Crystal & Symmetry & System & expt. & Functional & Result \\
\hline
antiperovskite Mn3ZnN & - & - & - & DFT (r2SCAN) & spin polarization P of the electric current (P < 0 for minority spin) 0.0 %; lowest Drude plasma frequency in any crystal direction 1.92 eV; highest Drude plasma frequency along any direction 1.92 eV; ρ × λ 30.4 10⁻¹⁶ Ω m²; product of bulk resistivity and mean free path along the most favourable axis 30.4 10⁻¹⁶ Ω m²; ρ0λ along the worst transport axis 30.4 10⁻¹⁶ Ω m² \\
orthorhombic ZrGeTe4 & Cmc21, #36 & - & - & DFT (r2SCAN) & effective mass of electrons 0.36 m₀ \\
tetragonal CeThPt2Sn2 & P-4m2, #115 & - & - & DFT (r2SCAN) & net magnetic moment μ 0.00 μB/atom \\
Zr2I3Br & Pmn21 & - & - & r2SCAN+rVV10 & volume 30.8 A^3/atom \\
monoclinic Na8PdBi7Sb2 & Pm, #6 & wavelength: 633, thickness: 10 & - & DFT (r2SCAN) & CIELAB a* 1; b* 3; C*ab 3; solar absorptance of a flat surface 33 %; daylight transmittance at a film thickness of 10 nm 61 %; hyperbolic bandwidth 1.71 eV \\
tetragonal LaPdSn3 & I4mm, #107 & - & - & linear response in r2SCAN & λep 0.33 \\
rhombohedral K2TiWO6 & R3m, #160 & - & - & r2SCAN with spin-orbit coupling & r2SCAN+SOC band gap 2.41 eV \\
hexagonal Na3Bi & P63/mmc & - & - & r2SCAN with spin-orbit coupling & signed inversion gap at the r2SCAN level (positive if normal, negative if inverted) -0.21 eV \\
Y2Zr3O9 & P1 & - & - & r2SCAN, of the electrons alone, at long wavelengths & index of refraction 2.123; birefringence δ 0.040 \\
YNbO4 & P2/c & - & - & DFT (r2SCAN) & net magnetic moment μ 0.00 μB/atom \\
Ni2AlSi & P63/mmc & pair: Al Si & - & PET-OMATPES, in a cluster expansion on structures that the potential relaxed and DFT didn't & order–disorder Tc (MLIP cluster expansion) 3023 K; cluster-expansion antisite content at 1000 K based on a machine-learning force field 0.6 %; E_ord (MLIP-CE) 86 meV atom⁻¹ \\
orthorhombic SrAg & Cmcm, #63 & - & - & DFT (PBEsol) & ρ(300 K) for 8 nm × 8 nm wire 16.8 μΩ-cm \\
Na4BaAs2 & R-3m & start: r²SCAN & - & derived from G0W0@r2SCAN & distance of the one-shot GW band gap from 1.7 eV 0.06 eV \\
TcPoS & F-43m & - & - & phonons alone in PBEsol, at 300 K & electron mean free path λ (300 K) 28.2 nm \\
orthorhombic Rb2CdTiSe4 & Fddd, #70 & - & - & r2SCAN with independent particles and HSE06's gap & high-frequency dielectric constant ε∞ in the independent-particle approximation 4.52; Abbe coefficient 10.1; difference in optical absorption threshold between polarizations 0.13 eV; theoretical maximum solar cell efficiency for a film 500 nm thick 2.5 %; absorption coefficient at 589 nm 0.00 per μm \\
romarchite (SnO) & - & - & band gap 0.7 eV (indirect, optical absorption) & hybrid DFT (HSE06) & calculated band-gap energy 0.44 eV \\
LiNbWO6 & P3 & - & LiNbWO6 (P-421m): volume 11.29 Å³/atom (diffraction) & DFT (r2SCAN) & volume 10.9 A^3/atom \\
La3Sb & Pm-3m & - & - & DFT (r2SCAN) & net magnetic moment μ 0.00 μB/atom \\
orthorhombic Ca3SnH2 & Cmcm, #63 & - & - & hybrid DFT (HSE06) & ΔEf -0.69 eV atom⁻¹ \\
orthorhombic Y3Si2C2 & Cmmm, #65 & - & - & DFT (r2SCAN) & hyperbolic bandwidth 0.00 eV; C*ab 4; CIE 1976 lightness (L*) 70; CIELAB a* 0.00; b* 4; plasma energy (minimum over polarisation directions) 2.07 eV \\
orthorhombic CsTaB2O6 & Pmn21, #31 & - & - & r2SCAN, harmonic & r2SCAN-calculated lowest optical vibrational frequency at Γ (minus sign for imaginary modes) 14 1/cm; max. phonon frequency at q = 0 (r2SCAN, without NAC) 1532 1/cm; min. cell-doubling phonon freq. (r2SCAN, imaginary as negative) -13 1/cm; maximum phonon wavenumber at the r2SCAN level 1533 1/cm \\
trigonal K6HCl3 & P3m1, #156 & - & - & r2SCAN, for the best-conducting or the mean polarisation & interband onset energy (interband ε₂ = 1, best-conducting or average polarisation) 4.89 eV; lowest plasmon excitation energy (polarization-averaged or polarized along the best-conducting direction) 1.79 eV \\
LiCuAl & Imma & - & - & DFT (r2SCAN) & ΔEf -0.18 eV atom⁻¹ \\
rhombohedral BeTi3N4 & R3m, #160 & - & - & DFT (r2SCAN) & ρ 4.72 g cm⁻³; E_coh 6.30 eV atom⁻¹; total DOS at the Fermi energy 0.27 per eV per atom \\
BaHfS3 & I4/mcm & - & - & r2SCAN+rVV10 & net magnetic moment μ 0.00 μB/atom \\
monoclinic WOSCl & C2, #5 & - & - & hybrid DFT (HSE06) & calculated direct gap Eg^dir 1.75 eV \\
rhombohedral Ba2AsBr & R-3m, #166 & - & - & r2SCAN+rVV10 & electron density-of-states effective mass 1.09 m₀; electron effective mass in the lightest direction 0.44 m₀; electron effective mass in the heaviest direction 0.46 m₀; splitting between the lowest and next conduction bands at the conduction band minimum 2.24 eV; hole density-of-states effective mass 9.56 m₀; hole effective mass in the lightest direction 2.36 m₀ \\
Mn2SbBr & R-3m & - & - & r2SCAN+rVV10 & ρ 5.39 g cm⁻³; energy relative to the most stable decomposition products 255 meV atom⁻¹; E_coh 3.13 eV atom⁻¹ \\
tetragonal Co3Cu2Be2Al2 & I4mm, #107 & - & - & DFT (r2SCAN) & net magnetic moment μ 0.00 μB/atom \\
hexagonal Ra3Au & P6322, #182 & - & - & DFT (r2SCAN) & calculated band-gap energy 0.00 eV \\
hexagonal KZnP & P63/mmc, #194 & - & - & DFT (r2SCAN) & electron density-of-states effective mass 0.49 m₀; electron effective mass in the lightest direction 0.33 m₀; electron effective mass in the heaviest direction 0.56 m₀; splitting between the lowest and next conduction bands at the conduction band minimum 0.85 eV; hole density-of-states effective mass 1.27 m₀; hole effective mass in the lightest direction 0.31 m₀ \\
tetragonal Pb5Hg2Pd4Se5 & P4/mmm, #123 & - & - & DFT (r2SCAN) & net magnetic moment μ 0.00 μB/atom \\